Simulation summary

GeSi5 in C2/m, No. 12
functional: r²SCAN0
computed smallest direct gap: 1.797 eV

Ga2AlN3 in Cm
functional: AM05
computed smallest direct gap: 2.591 eV
experiment: Ga2AlN3 (alloy, P63mc): band gap = 4.09 eV (film, photoluminescence peak)

In6P5As in P-4m2, No. 115
functional: DFT (PBEsol)
computed smallest direct gap: 0.366 eV

Hg3S2Te in C2, No. 5, +2.4% isotropic strain within the (100) plane
functional: r²SCAN+D3(BJ)
computed smallest direct gap: 0.875 eV

SnO2 in Fd-3m, No. 227
functional: PBEsol+SOC
computed smallest direct gap: 1.615 eV
experiment: SnO2 (P42/mnm): band gap = 3.47 eV (298 K)

zinc-blende MgSe in F-43m
functional: HSE06@PBE
computed smallest direct gap: 3.421 eV
experiment: band gap = 4.0 eV (zincblende)

CdHg5Se6 in P1
functional: DFT (PBEsol)
computed smallest direct gap: 0.635 eV

Pb2ZrSnO6 in R3m, at 2.5 GPa
functional: DFT-LDA
computed smallest direct gap: 2.931 eV